{"formula": "alpha-quartz O₂Si", "sg": "P3₂21, #154", "case": "(0001)-oriented surface, 9.2 Å film", "xc": "PBE+D3(BJ)", "EA [eV]": 4.29, "experiment": "O2Si (amorphous): electron affinity 0.9 eV (300 K, approximate)"}
{"formula": "ordered In₀.₇₅Ga₀.₂₅Te", "sg": "Pm, #6", "case": "2D sheet, 1 layer", "xc": "r2SCAN+rVV10", "remark": "doubtful", "EA [eV]": 3.98}
{"formula": "wurtzite AlN", "sg": "P63mc", "case": "(10-10) surface, 10.8 Å film", "xc": "PBE", "EA [eV]": 3.01, "experiment": "AlN (P63mc): electron affinity 1.9 eV"}
{"formula": "Cd5S4Se", "sg": "R3m", "case": "(11-20) surface, 8.3 Å film", "xc": "AM05", "EA [eV]": 3.96}
{"formula": "ordered TiS₁.₅Se₀.₅", "sg": "Cm, #8", "case": "2D sheet, 2 layers", "xc": "PBE+rVV10L", "remark": "doubtful", "EA [eV]": 5.88}
{"formula": "BN", "sg": "P6̄m2, #187", "case": "2D sheet, 2 layers", "xc": "r2SCAN", "remark": "doubtful", "EA [eV]": 1.02, "experiment": "BN (cubic, F-43m): electron affinity -0.3 eV"}
{"formula": "β-Ga₂O₃", "case": "(100)-oriented surface, 17.9 Å film", "xc": "HSE06@PBE", "EA [eV]": 4.41, "experiment": "electron affinity 4 eV (single crystal, (100) face, photoemission spectroscopy)"}
{"formula": "S₅SeSn₃", "sg": "R3, #146", "case": "2D sheet, 1 layer", "xc": "PBEsol+D3(BJ)", "remark": "doubtful", "EA [eV]": 5.26}